Within hybrid DFT (HSE06), Ba₂MgO₃ (space group P3̄m1) is found to have a calculated Eg (direct) of 3.708 eV.
ordered Mg₀.₃₇₅Cd₀.₆₂₅S₀.₆₂₅Te₀.₃₇₅ (space group P3m1) was studied in M06-2X, where its calculated Eg (direct) equals 3.095 eV.
Mg₃N₂ (magnesium nitride) (space group R3̄c) (uniaxial [0001] strain of -1%) was studied in hybrid DFT (HSE06), where its calculated Eg (direct) equals 2.344 eV. In experiments on unstrained Mg3N2 (Ia-3), the band gap is 2.8 eV.
Within DFT (r2SCAN), SrLaAsS (space group R3m) (sheared by +3.6% between the [112̄0] and [0001] axes) is found to have a calculated Eg (direct) of 1.302 eV.
Within r²SCANh, TlCdRhBr₆ (space group P312) (in the TlCdRhCl₆ lattice) is found to have a calculated Eg (direct) of 2.496 eV.
Within hybrid DFT (HSE06), ordered Mg₀.₂₅Zn₀.₇₅Te (space group P4̄3m) (-3% (110) biaxial strain) is found to have a calculated Eg (direct) of 2.249 eV. In experiments on unstrained Mg0.25Zn0.75Te (alloy, F-43m), the band gap is 2.4 eV (UV-vis-NIR transmittance).
Within DFT (LDA), ZnGeP2 (space group P-4m2) (remark: doubtful: the gap is so narrow that the bands may be crossed or inverted) is found to have a calculated Eg (direct) of 0.202 eV. Experimentally, ZnGeP2 (I-42d) has a smallest direct gap of 2.39 eV (300 K, reflectance spectra).
Within r²SCAN+D3(BJ), AgGaSeTe (space group Cc) (at 3 GPa) is found to have a calculated Eg (direct) of 0.919 eV.
BaYCuSe₃ (space group Cmcm) (-2% (001) biaxial strain) was studied in r²SCAN+D3(BJ)-ATM+SOC, where its calculated Eg (direct) equals 1.379 eV.
Cs2KCl3 (space group P-3m1) was studied in hybrid DFT (HSE06), where its calculated Eg (direct) equals 6.160 eV.
Within hybrid DFT (HSE06), IrAsTe (space group Pmn2₁) (ε_biax = +2% in the (100) plane, all other strains zero) is found to have a calculated Eg (direct) of 1.941 eV, a strain energy of 17.55 meV per atom and a mean in-plane stress σ∥ (positive = tensile) of 6.571 GPa.
SrCaBiBr (space group R3m) was studied in DFT (r2SCAN), where its calculated Eg (direct) equals 1.040 eV.
Within DFT-PBEsol, CaCdO₂ (space group R3̄m) is found to have a calculated Eg (direct) of 2.459 eV. As measured, Cd0.5Ca0.5O (alloy, Fm-3m) has an optical gap of 2.83 eV.
Cs2Na2SeTe (space group P4mm) was studied in MS-PBEl, where its calculated Eg (direct) equals 2.636 eV.
Ba₃OS₂ (space group P3̄m1) was studied in DFT-PBEsol, where its calculated Eg (direct) equals 1.988 eV.
Sc₂YGaN₄ (space group R3m) (in the Sc₂InGaN₄ lattice) was studied in r²SCAN+D3(BJ), where its calculated Eg (direct) equals 1.736 eV.
ordered Sc₀.₂₅In₀.₂₅Ga₀.₅N (space group Cm) (in the ScInAl₂N₄ lattice) was studied in hybrid DFT (HSE06), where its calculated Eg (direct) equals 3.158 eV.
Within rVV10, N (nitrogen) (space group P1̄) (at a pressure of 2 GPa) (remark: doubtful: the cell isn't fully relaxed) is found to have a calculated Eg (direct) of 6.436 eV. Experiment gives N2 (Pa-3) an optical gap of 8.5 eV (film, 6 K, VUV absorption).
Be₂Zn₃Se₃TeS (space group Cm) was studied in DFT (r2SCAN), where its calculated Eg (direct) equals 2.543 eV.
Within r²SCAN-L, CaMg₂Bi₂ (space group P3̄m1) (at a pressure of 1 GPa) is found to have a calculated Eg (direct) of 1.148 eV.
BaCaCdSe3 (space group Cmcm) (on the lattice of BaCaCdS3) was studied in hybrid DFT (HSE06), where its calculated Eg (direct) equals 2.939 eV.
ordered Ga₀.₅Al₀.₅N (space group P4/nmm) (-0.8% (001) biaxial strain) was studied in DFT (r2SCAN), where its calculated Eg (direct) equals 3.042 eV.
Cs₂SrMgI₂Br₄ (space group I4/mmm) was studied in PBEsol+D3, where its calculated Eg (direct) equals 3.527 eV.
Within AM05, SrSiO3 (space group Pm-3m) (+3% uniaxial strain along [110]) is found to have a calculated Eg (direct) of 3.033 eV.
PbTiF6 (space group Fm-3m) was studied in hybrid DFT (HSE06), where its calculated Eg (direct) equals 5.414 eV.
15R-zinc sulfide (uniaxial [11̄00] strain of -1.5%) was studied in MS0, where its calculated Eg (direct) equals 2.773 eV. Measurements on unstrained ZnS (β, F-43m) find a band gap of 3.6 eV (0 K).
Ca₃SSe₂ (space group P3̄m1) was studied in DFT (LDA), where its calculated Eg (direct) equals 2.773 eV.
Within DFT (r2SCAN), Sr2CuO2Br (space group R-3m) is found to have a calculated Eg (direct) of 2.904 eV.
RbLi₂SeCl (space group I4mm) was studied in hybrid DFT (HSE06), where its calculated Eg (direct) equals 3.948 eV.
Mg2SeTe (space group I-42d) was studied in PBE0, where its calculated Eg (direct) equals 3.843 eV.
Within hybrid DFT (HSE06), titanite-type CaGe2O5 (space group C2/c) is found to have a calculated Eg (direct) of 4.653 eV.
Within LAK, Mg₂CaBN₃ (space group P6₃/mmc) (-1% (0001) biaxial strain) is found to have a calculated Eg (direct) of 1.205 eV.